Np2NSb (R-3m), carbon substitutional on nitrogen (C_N), 25% C-doped by HISS → total magnetic moment per cell 28.61 Bohr magnetons, largest local magnetic moment (spin contribution) 3.276 Bohr magnetons
CdGa4Sb4Te (Cm) by PET-OMAD-S (machine-learned potential) → average volume per atom 29.6 Å³ per atom
Ta2Mo2Se7Te (Pm), neutral tantalum vacancy (V_Ta) (next to 4 Se and 2 Te), 24-site supercell, all Δμ = 0 relative to the elemental phases by HSE06+D3(BJ) (remark: doubtful: it includes the strain energy of another functional's geometry) → E_f 4.82 eV
PtPd3 (11-20) surface (P-6m2), slab thickness = 4.1 Å by EAM (force field) → E_surf 2.08 J m⁻²
Ti7Nb3Ga3Sb3 (P-62m) by DFT (r2SCAN) (remark: doubtful: the average over energy may be far from the value at the Fermi level itself, and can even change the other way) → density of electronic states g(E) within roughly 0.4 eV on either side of the Fermi level 0.783 states/eV per atom
Co2PtNi2, (10-11)-cut slab, film thickness ~9 Å, plane indexed on the ordered lattice by PBEsol+SOC → WF 4.91 eV
ordered Cd0.25Hg0.75Te (11-20) surface (R3m), slab thickness = 11.5 Å by DFT (r2SCAN) → EA 4.34 eV
HfZrMoIr (F-43m) by r2SCAN-L → theoretical Eg 0.00 eV
NaInGe2O6 (C2/c), phosphorus substitutional on oxygen (P_O) (2-fold site), 1 in every 24 substituted by SevenNet-0 (machine-learned potential) → ΔE_sub 4.33 eV
Li2RaSnSe4 (I-42m) by DFT (PBEsol) → ε(0) 10.2
AuAg (P-3m1), neutral He interstitial, 36-atom cell, Au-rich by DFT (PBEsol) → E_f 3.20 eV
LaGaSe2 (001) surface (Cmcm), slab thickness = 8.4 Å by DFT (r2SCAN) → ⟨dNN⟩ 2.696 Å, slab thickness between the outermost nuclei 6.829 Å, shortest interatomic distance 2.485 Å
Co3N (P6322), arsenic substitutional on cobalt (As_Co), 1 in every 18 substituted by DFT (r2SCAN) (remark: doubtful) → density of electronic states g(E) within roughly 0.4 eV on either side of the Fermi level 0.774 states/eV per atom, spin polarization near the Fermi level -42.29 %, total magnetic moment per cell 17.68 Bohr magnetons, largest local magnetic moment (spin contribution) 1.624 Bohr magnetons
VSnSSe3 (Pm), sheet, 2 layers by HSE06+D3(BJ) → largest local magnetic moment (spin contribution) 1.366 Bohr magnetons
GaAl2Te3 (C2/m), two-dimensional crystal, 2-layer stack by r2SCAN+D3(BJ) → cleavage energy 0.24 J m⁻²
CaB2S4 (Cc), neutral boron-on-sulfur antisite defect (B_S) (site 2 of 4), 42 atoms per supercell by r2SCAN+D4 (remark: doubtful: the result may have an error that comes from the set-up or the analysis) → largest local magnetic moment (spin contribution) 0.232 Bohr magnetons
SrZn3 (11-20) surface (R-3m), slab thickness = 6.5 Å by hybrid DFT (HSE06) (remark: doubtful: it includes the strain energy of another functional's geometry) → E_surf 0.78 J m⁻²
KLi2As (100) surface (Pmmn), slab thickness = 8.9 Å by DFT (LDA) → E_vac − E_VBM 3.76 eV
Pb2SnS2Se (P1), phosphorus substitutional on selenium (P_Se) (next to 3 Pb and 3 Sn), 1 in every 6 substituted by DFT (LDA) → theoretical energy gap between occupied and unoccupied states 0.000 eV
Rh2PtSn (P4/mmm), neutral tin vacancy (V_Sn), 32-site supercell, all Δμ = 0 relative to the elemental phases by DFT (r2SCAN) → E_f 3.48 eV
Mn3Cu4Ge2 (P-62m), (10-10) surface, 17.9 Å film by hybrid DFT (HSE06) (remark: doubtful: it includes the strain energy of another functional's geometry) → E_surf 0.98 J m⁻²
Mn4Ni5PdCu2 (I4mm) by N12 → density of electronic states g(E) within roughly 0.4 eV on either side of the Fermi level 0.646 states/eV per atom, spin polarization near the Fermi level -19.74 %, largest local magnetic moment (spin contribution) 3.516 Bohr magnetons
Ir3Ga2Al (101) surface (P4/mmm), slab thickness = 8.6 Å by r2SCAN+SOC → density of electronic states g(E) within roughly 0.2 eV on either side of the Fermi level 0.289 states/eV per atom
InAl2B3N6 (Cm), neutral B interstitial, 36-atom cell, from the pure elements by DFT (LDA) (remark: doubtful: it includes the strain energy of another functional's geometry) → E_f 1.44 eV
GaS (R-3m), rhodium substitutional on gallium (Rh_Ga), 1 in every 14 substituted by rVV10 → theoretical largest Eg near the Fermi energy 0.368 eV, theoretical energy gap between occupied and unoccupied states 0.368 eV; vs measured: GaS (3-layer polytype, R-3m): band gap = 2.55 eV (film, room-temperature photoluminescence)
Ag2MoBr6, neutral molybdenum-on-silver antisite defect (Mo_Ag) in a sheet, 36 atoms per supercell by DFT (PBEsol) → density of electronic states g(E) within roughly 0.4 eV on either side of the Fermi level 0.434 states/eV per atom, spin polarization near the Fermi level 89.73 %, total magnetic moment per cell 13 Bohr magnetons, largest local magnetic moment (spin contribution) 2.250 Bohr magnetons
Ir6Al2B (111) surface (Fm-3m), slab thickness = 4.5 Å by DFT (PBEsol) → WF 5.50 eV
La2AgCu3As4 (P-4m2), neutral arsenic vacancy (V_As) (site 3 of 3), 30-site supercell, all Δμ = 0 relative to the elemental phases by DFT (PBEsol) → E_f 2.13 eV
TiSn4Se10 (P-3m1) by optPBE-vdW → K0 27 GPa
W3Ir (Pm-3n) by OFR2 → density of electronic states g(E) within roughly 0.4 eV on either side of the Fermi level 0.962 states/eV per atom
Ca2AlCrF10 (P-1) by DFT (PBEsol) → average volume per atom 13.5 Å³ per atom
Ba6ZnIn3Ge4 (C2) by DFT (LDA) (remark: doubtful: it includes the strain energy of another functional's geometry) → mixing energy relative to Ba3Zn2Ge2 and Ba3In2Ge2 in the Immm structure 3.890 meV per atom